Calculated properties

In₂Ag₂SeSTe₂ (C2)
functional: PBEsol
remark: doubtful: the gap is so narrow that the bands may be crossed or inverted
calculated band gap: 0.05 eV

WCd₂MgO₆ (R3), in the unit cell of MgZn₂WO₆
functional: GW (G0W0 from HSE06)
calculated band gap: 4.50 eV

AuCaAs (Cmc2₁)
functional: PBEsol
calculated band gap: 0.00 eV

distrontium germanide (Fm3̄m)
functional: r²SCAN
calculated band gap: 0.55 eV

ZnMg₂N₂ (I4/mmm), under biaxial strain of -2.4% in the (100) plane
functional: LDA
remark: doubtful: the gap is so narrow that the bands may be crossed or inverted
calculated band gap: 0.03 eV

ZnBeSeTe (Pmm2), [001] axis strained uniaxially by +2.4%
functional: DD-r2SCANH
remark: doubtful: the step to a band edge, which was taken from another method's bands, may not hold here
calculated band gap: 2.59 eV

scandium sesquiselenide (C2/c)
functional: HSE06
calculated band gap: 1.38 eV
experimental value: Sc2Se3 (Fddd): band gap = 2.13 eV

Au₃Sc₂Ca (P4/mmm)
functional: HSE06
calculated band gap: 0.00 eV

Cu3AsS4 (P-43m)
functional: WC
calculated band gap: 0.00 eV
experimental value: Cu3AsS4 (Pmn21): band gap = 1.24 eV

Al₃PtCo₂ (P4/mmm)
functional: PBEsol
calculated band gap: 0.00 eV

HgCdS₂ (P3m1)
functional: HSE06
calculated band gap: 1.13 eV

ZnPt₃V₂ (P4/mmm), [001] axis strained uniaxially by +1.5%
functional: MS0
calculated band gap: 0.00 eV

PtW₂Ti (Ama2)
functional: mBEEF
calculated band gap: 0.00 eV

gallium sesquiselenide (C2/m)
functional: LDA
calculated band gap: 1.03 eV
experimental value: Ga2Se3 (phase not stated): band gap = 1.9 eV

Hf₃Se₂ (I4/mmm)
functional: HSE06
calculated band gap: 0.00 eV

CuPt-ordered GaInP₂ (R3m)
functional: PBEsol
calculated band gap: 0.66 eV
experimental value: band gap = 1.85 eV (CuPt-ordered, 298 K, ordered alloy, smallest gap observed)